## ordered Sn0.5Si0.5O2 (Cmmm)
DFT (LDA) results
calculated min. direct gap: 1.961 eV

## LuBiAl2O6 (Fm-3m)
PBE0@PBE results
calculated min. direct gap: 4.732 eV

## ordered Sn0.5Ge0.5O2 (Cmmm), (001) biaxial strain, ε = -0.5%
GW (G0W0@PBE) results
calculated min. direct gap: 2.715 eV

## ordered AlSe0.5S0.5 (P-6m2), (0001) biaxial strain, ε = +0.75%
revPBE+D3(BJ) results
calculated min. direct gap: 2.255 eV

## ordered CdSe0.5Te0.5 (R3m)
PBE0 results
calculated min. direct gap: 1.521 eV

## delafossite AgInO2, (0001) biaxial strain, ε = -0.5%
DFT (PBEsol) results
calculated min. direct gap: 1.020 eV
experiment: unstrained AgInO2 (3-layer polytype, R-3m): smallest direct gap 3.0 eV (powder, diffuse reflectance)

## ordered In0.5Al0.5N (P3m1)
hybrid DFT (HSE06) results
calculated min. direct gap: 1.963 eV
experiment: In0.5Al0.5N (alloy, wurtzite, P63mc): optical gap 2.56 eV (film, sputtered on sapphire, degenerate n-type 10^20-10^21 cm-3, Burstein-Moss shifted)

## AuBiBr4 (Cmmm)
HSE06@PBE results
calculated min. direct gap: 1.408 eV

## Sn2GeSi3N8 (Pm), +2.4% uniaxial strain along [001], other dimensions held
HSE06@PBE results
calculated min. direct gap: 3.135 eV

## MgHg2Te3 (I-4m2), uniaxial strain ε = -1.6% along [110]
DFT (PBEsol) results
remark: doubtful: the gap is so narrow that the bands may be crossed or inverted
calculated min. direct gap: 0.076 eV

## LiNbO3-type MgSnO3, uniaxial strain ε = -1% along [0001]
PBE0@PBE results
calculated min. direct gap: 4.876 eV

## Cs2SnBr6 (Fm-3m), in the unit cell of Cs2SnI6
r²SCAN0 results
calculated min. direct gap: 3.838 eV